DFT results

- GaAlNP (space group R3m), Sn<sub>Ga</sub>, 1 in 7: DFT (r2SCAN) calculated largest E<sub>g</sub> near the Fermi energy 0.338 eV, calculated electronic gap between occupied and empty levels 0.000 eV
- CdHgSSe (space group P3m1): MACE-MPA-0+D3(BJ) (machine-learned potential) G<sub>VRH</sub> 10.96 GPa, Young's modulus E in the Hill approximation 30.62 GPa, c<sub>11</sub> 63.62 GPa, c<sub>12</sub> 44.60 GPa, c<sub>13</sub> 36.90 GPa, c<sub>33</sub> 80.59 GPa
- In<sub>2</sub>Al<sub>2</sub>AsSb<sub>3</sub> (space group Pm), P<sub>As</sub> (site 1 of 2), 1 in 4: PBE0 calculated largest E<sub>g</sub> near the Fermi energy 1.699 eV, calculated electronic gap between occupied and empty levels 1.699 eV
- (100) Al<sub>5</sub>P<sub>4</sub>As surface (space group I-4), 8.8 Å film: DFT (LDA) electron affinity 4.67 eV
- aluminum gallium oxide (AlGaO<sub>3</sub>) (space group P-1), Pb<sub>Al</sub>, 1 in 6: PET-OMat-S (machine-learned potential) substitutional energy 7.10 eV
- (110) chalcopyrite CuGaSe<sub>2</sub> surface, 4.0 Å film: PBE+U γ<sub>surf</sub> 0.28 J m-2
- MoSSe (space group P-3m1), two-dimensional structure, 5 layers: vdW-DF-cx (remark: doubtful) VBM depth below vacuum 5.30 eV
- M'-YTaO4 (space group P2/c): DFT-PBEsol length of lattice vector a 5.100 Å, unit cell dimension b 5.412 Å, lattice parameter c 5.281 Å, D<sub>calc</sub> 7.660 g/cm3, average nearest-neighbor distance ⟨d<sub>NN</sub>⟩ 1.977 Å, angle between the a and c axes of the conventional cell 96.72 deg; vs measured: a = 5.109, c = 5.296 Å (powder, synchrotron X-ray diffraction, on the paper's own axes); YTaO4 (M' monoclinic, P2/c): density 7.55 g/cm³ (lightly doped phosphor)
- CsKAgInCl<sub>6</sub> (space group F-43m): DFT-PBE (remark: doubtful) average high-frequency dielectric constant 3.818, static refractive index n(0) averaged over directions 1.954
- WGeSi (space group I4mm), (100) surface, 11.4 Å film: DFT (LDA) vacuum work function 4.89 eV
- Sc2InGaO6 (space group R3): r2SCAN+rVV10 maximum zone-centre phonon frequency ω<sub>max</sub> of the modelled cell 660.9 cm⁻¹, mixing energy relative to ScInO<sub>3</sub> and ScGaO<sub>3</sub> in the R-3 structure 7.401 meV per atom
- WSTe (space group R3m), two-dimensional structure, 1 layer: PBE+D3(BJ) (remark: doubtful) electron affinity 3.01 eV
- indium aluminum oxide (InAlO<sub>3</sub>) (space group R32), Sc<sub>In</sub>, 1 in 8: PET-OMat-S (machine-learned potential) substitutional energy -4.94 eV
- In<sub>6</sub>PAs<sub>5</sub> (space group P3m1), H<sub>i</sub><sup>0</sup>, 36-atom cell: optB88-vdW calculated electronic gap between occupied and empty levels 0.000 eV
- HfZrSe<sub>2</sub>Te<sub>2</sub> (space group Pm), two-dimensional structure, 3 layers: PBE+D3(BJ) cleavage energy E<sub>cl</sub> 0.49 J m-2
- Ga<sub>3</sub>AlP<sub>3</sub>As (space group P3m1), V<sub>Al</sub><sup>0</sup>, 32-atom cell, from the pure elements: DFT (LDA) (remark: doubtful: it includes the strain energy of another functional's geometry) formation energy 4.73 eV
- orthorhombic TiNiSi (space group Pnma), Ge<sub>Si</sub>, 1 in 8: DFT-PBEsol length of lattice vector a 6.103 Å, unit cell dimension b 3.636 Å, lattice parameter c 6.967 Å, avg. dopant–NN distance (9 neighbors) 2.495 Å, per-atom volume change ΔV/V<sub>0</sub> 0.674 %
- vanadium tin sulfide (VSnS<sub>4</sub>) (space group C2/m), two-dimensional structure, 1 layer: SevenNet-l3i5 (machine-learned potential) (remark: doubtful: it includes the strain energy of another functional's geometry) formation enthalpy -0.55 eV/atom
- hafnium nickel germanide (HfNiGe<sub>2</sub>) (space group Pmn2<sub>1</sub>), (100) surface plane, 5.8 Å film: DFT-PBE calculated band-gap energy 0.00 eV
- WMoSTe<sub>3</sub> (space group Pmn2<sub>1</sub>): PET-OMAD-S+D3(BJ) (machine-learned potential) formation enthalpy -0.32 eV/atom
- Sn2Ge2S3Te (space group Pm): DFT (LDA) formation enthalpy -0.34 eV/atom
- InAl3As3Sb (space group Cm): MACE-MPA-0 (machine-learned potential) volume per atom 26.2 Å³/atom
- Be3Ni (space group I4/mmm): DFT-PBEsol DOS within ~0.2 eV of E<sub>F</sub> 0.248 states/eV per atom, average v<sub>F</sub> 6.778 10⁵ m/s
- GaAlB2N4 (space group P3m1): SCAN calculated largest E<sub>g</sub> near the Fermi energy 4.044 eV, calculated electronic gap between occupied and empty levels 4.044 eV
- (100) FeB-type TiSi surface, 12.9 Å film: DFT-PBEsol DOS within ~0.2 eV of E<sub>F</sub> 0.529 states/eV per atom
- MgZnSSe (space group P3m1), Cl<sub>S</sub> (next to 4 Zn), 1 in 12: DFT (r2SCAN) (remark: doubtful: the moment doesn't fit the electron count, so bands are partly filled on this k-mesh) total magnetization of the cell 0.556 μ_B, largest local spin magnetic moment μ<sub>spin</sub> 0.020 μ_B
- MoSi<sub>2</sub>C<sub>3</sub> (space group Imm2): SevenNet-l3i5 (machine-learned potential) volume per atom 11.2 Å³/atom
- MgZn2O3 (space group P3m1), neutral Zn vacancy (site 2 of 4), 36-atom cell, from the pure elements: vdW-DF-cx (remark: doubtful: it includes the strain energy of another functional's geometry) formation energy 6.23 eV
- tungsten nitride (WN) (space group P6<sub>3</sub>mc), (10-10) surface plane, 5.0 Å film: DFT-PBEsol vacuum work function 4.98 eV; vs measured: WN (phase not stated): work function 5 eV (capacitor top electrode material)
- CaCN2 (space group R-3m), (11-20) surface, 5.6 Å film: HSE06@PBE electron affinity 1.42 eV
- magnesium cadmium oxide (MgCd<sub>3</sub>O<sub>4</sub>) (space group P3m1): DFT (r2SCAN) hole effective mass m<sub>h</sub>* harmonically averaged over directions 0.471 m_e
- zirconium titanium silicide (ZrTiSi<sub>2</sub>) (space group Pmn2<sub>1</sub>): DFT-PBEsol (remark: doubtful: it includes the strain energy of another functional's geometry) formation enthalpy -0.92 eV/atom